Calculated properties

muriate of potash (KCl); B3LYP; lattice parameter along the a axis: 6.399 Å; vs expt.: a = 6.285 Å (sylvine)
LaAu (Pnma); B3LYP; lattice parameter along the a axis: 7.811 Å; b lattice parameter: 5.049 Å; unit cell dimension c: 5.924 Å; vs expt.: a = 7.605 Å (single crystal, 295 K, single-crystal X-ray diffraction, on the paper's own axes)
tugarinovite (molybdenum(IV) oxide); r2SCANh; lattice parameter along the a axis: 5.534 Å; b lattice parameter: 4.857 Å; unit cell dimension c: 5.623 Å; β: 119.77 °; vs expt.: a = 4.86, c = 2.79 Å (distorted rutile, rutile-type subcell of distorted form, on the paper's own axes)
hcp technetium; r2SCAN+rVV10; lattice parameter along the a axis: 2.730 Å; unit cell dimension c: 4.371 Å; vs expt.: a = 2.735, c = 4.388 Å (hcp, 298 K)
BaSm2CuO5 (Pnma); RPBE; lattice parameter along the a axis: 12.558 Å; b lattice parameter: 5.847 Å; unit cell dimension c: 7.517 Å; vs expt.: a = 12.405, b = 5.744, c = 7.283 Å (diffraction, on the paper's own axes)
Sm2Ti2O5S2 (I4/mmm); LAK; lattice parameter along the a axis: 3.840 Å; unit cell dimension c: 23.458 Å; vs expt.: a = 3.819, c = 22.964 Å (diffraction)
Bi2I4O13 (P2_12_12_1); vdW-DF-cx; lattice parameter along the a axis: 5.641 Å; b lattice parameter: 12.299 Å; unit cell dimension c: 16.850 Å; vs expt.: a = 5.683, b = 12.394, c = 16.849 Å (163 K, diffraction, on the paper's own axes)
Ta4AlC3 MAX phase; revPBE+D3; lattice parameter along the a axis: 3.066 Å; unit cell dimension c: 24.395 Å; vs expt.: a = 3.09, c = 23.7 Å (β)
α-Sb5O7I; vdW-DF2; lattice parameter along the a axis: 7.125 Å; b lattice parameter: 13.129 Å; unit cell dimension c: 14.229 Å; β: 120.76 °
gamma'-molybdenum monocarbide (P6_3/mmc); BLYP; lattice parameter along the a axis: 3.074 Å; unit cell dimension c: 10.695 Å; vs expt.: a = 2.932, c = 10.97 Å (γ', TiP type, probably stabilised by oxygen or other impurities)
Zn2MoO4(SeO3) (P2_1); RPBE (remark: it relaxed far from the starting structure); lattice parameter along the a axis: 5.455 Å; b lattice parameter: 9.579 Å; unit cell dimension c: 7.977 Å; β: 86.24 °
hexagonal diiron phosphide; BEEF-vdW; lattice parameter along the a axis: 5.824 Å; unit cell dimension c: 3.425 Å; vs expt.: a = 5.864, c = 3.456 Å (Fe2P type)
CsCu2I3 (Cmcm); RPBE; lattice parameter along the a axis: 10.517 Å; b lattice parameter: 14.628 Å; unit cell dimension c: 6.691 Å; vs expt.: a = 10.505, b = 13.147, c = 6.072 Å (diffraction, on the paper's own axes)
Pb5S2I6 (C2/m); revPBE+D3; lattice parameter along the a axis: 14.177 Å; b lattice parameter: 4.429 Å; unit cell dimension c: 14.525 Å; β: 97.81 °; vs expt.: a = 14.338, b = 4.437, c = 14.552 Å (single crystal, single-crystal X-ray diffraction, on the paper's own axes)
monoclinic CDP (P2_1/m); LAK; lattice parameter along the a axis: 4.945 Å; b lattice parameter: 6.239 Å; unit cell dimension c: 7.807 Å; β: 108.23 °; vs expt.: a = 7.912, b = 6.383, c = 4.882 Å (295 K, on the paper's own axes)
C15 Laves phase CeIr2; optB88-vdW; lattice parameter along the a axis: 7.634 Å; vs expt.: a = 7.571 Å (C15 Cu2Mg type)
triiron silicide (Fe3Si) (Fm-3m); r2SCAN+rVV10; lattice parameter along the a axis: 5.605 Å; vs expt.: a = 5.64 Å
chromium(III) oxide chloride (CrOCl) (Pmmn); LDA; lattice parameter along the a axis: 3.083 Å; b lattice parameter: 3.795 Å; unit cell dimension c: 7.504 Å; vs expt.: a = 3.179 Å (on the paper's own axes)
aragonite-type strontium carbonate; BLYP; lattice parameter along the a axis: 6.252 Å; b lattice parameter: 5.200 Å; unit cell dimension c: 8.564 Å; vs expt.: a = 6.02, b = 5.093, c = 8.376 Å (diffraction, on the paper's own axes)
CsCl-type LaAg; LDA; lattice parameter along the a axis: 3.706 Å; vs expt.: a = 3.814 Å (CsCl type, polycrystal, 298 K, X-ray diffraction)
YAg2 (I4/mmm); MS2; lattice parameter along the a axis: 3.686 Å; unit cell dimension c: 9.221 Å; vs expt.: a = 3.701, c = 9.201 Å (MoSi2 type)
monoclinic bismuth manganese trioxide (C2/c); vdW-DF2; lattice parameter along the a axis: 9.846 Å; b lattice parameter: 5.748 Å; unit cell dimension c: 10.100 Å; β: 110.54 °; vs expt.: a = 9.541, b = 5.613, c = 9.863 Å (polycrystal, 300 K, neutron powder diffraction, on the paper's own axes)
parascandolaite (potassium magnesium trifluoride); optB88-vdW; lattice parameter along the a axis: 4.005 Å; vs expt.: a = 4.01 Å (E2_1 (perovskite type))
manganese thiophosphate (MnPS3) (C2/m); r2SCAN+D4; lattice parameter along the a axis: 6.031 Å; b lattice parameter: 10.451 Å; unit cell dimension c: 6.803 Å; β: 106.98 °; vs expt.: a = 6.083, b = 10.534, c = 6.801 Å (powder XRD refinement, on the paper's own axes)
A15 V3Sn (Pm-3n); BEEF-vdW; lattice parameter along the a axis: 4.968 Å; vs expt.: a = 4.96 Å (X-ray diffraction)
sigma-Ta2Al; rVV10; lattice parameter along the a axis: 9.976 Å; unit cell dimension c: 5.244 Å; vs expt.: a = 9.828, c = 5.232 Å (Nb2Al type)
Ruddlesden–Popper Sr3Ti2O7 (I4/mmm); revTPSS; lattice parameter along the a axis: 3.911 Å; unit cell dimension c: 20.369 Å; vs expt.: a = 3.903 Å
cubic perovskite caesium calcium chloride; revPBE+D3; lattice parameter along the a axis: 5.431 Å; vs expt.: a = 5.396 Å (perovskite)
Pb2MnO4 (P-42_1c); r2SCANh; lattice parameter along the a axis: 12.867 Å; unit cell dimension c: 5.107 Å; vs expt.: a = 12.773, c = 5.142 Å (diffraction)
beta-disodium disulfide (P6_3/mmc); r²SCAN; lattice parameter along the a axis: 4.457 Å; unit cell dimension c: 10.214 Å; vs expt.: a = 4.494, c = 10.228 Å (X-ray rotation and powder photographs)
Li2Mo2O5(SeO3)2 (Pmn2_1); HSE06+D3; lattice parameter along the a axis: 8.201 Å; b lattice parameter: 16.469 Å; unit cell dimension c: 19.017 Å
CsBiGeS4 (P21/c); r²SCAN; lattice parameter along the a axis: 6.645 Å; b lattice parameter: 6.979 Å; unit cell dimension c: 19.314 Å; β: 111.66 °